Crystal & Space group & Theory & Result & measured \\
\hline
CaHg3 & P63/mmc & r2SCAN meta-GGA & volume 24 Å³ per atom & - \\
Na-Li-Pt compound Na2LiPt3 & P63/mmc, No. 194 & DFT (PBE) & magnetic moment 0.0 μB/atom & - \\
K2Ba2Cu3F12 (potassium barium copper fluoride) & C2/m, No. 12 & DFT (PBE) & mass density 4.27 g/cm^3; E_compound − E_competing phases 33 meV atom⁻¹; cohesive energy 4.12 eV atom⁻¹ & - \\
NaOH·2H2O & Cm, No. 8 & r2SCAN+rVV10 & volume 9 Å³ per atom & - \\
CsLiAu2Te2 (cesium lithium gold telluride) & Cccm, No. 66 & r2SCAN+rVV10 & volume 31 Å³ per atom & - \\
Li2NiCl4 (lithium nickel chloride) & Cmmm, No. 65 & r2SCAN+U & magnetic moment 0.0 μB/atom & - \\
β-O2Te & - & r2SCAN meta-GGA & r2SCAN electronic dielectric constant 4.55 & O2Te (alpha, tetragonal paratellurite, P41212): electronic permittivity = 5.38 (single crystal, along c, 300 K, FT-IR reflectance) \\
Mg-Pt compound MgPt & Pm-3m, No. 221 & r2SCAN meta-GGA & volume 15 Å³ per atom & - \\
AuTaTe3 (gold tantalum telluride) & Cmcm, No. 63 & DFT (PBE) & magnetic moment 0.0 μB/atom & - \\
alpha-INTi & - & r2SCAN+rVV10 & vacuum level offset ΔE_vac between the two sides of an isolated layer 0.00 eV & - \\
RbFeCl4 & Pnma & r2SCAN meta-GGA & r²SCAN-calculated μ_0M_s 0.00 T & - \\
K2NiF6 (potassium nickel fluoride) & Fm-3m, No. 225 & HSE06 hybrid DFT & formation energy per atom -2.3 eV atom⁻¹ & formation enthalpy = -1963 kJ/mol (at 298 K, by solution calorimetry) \\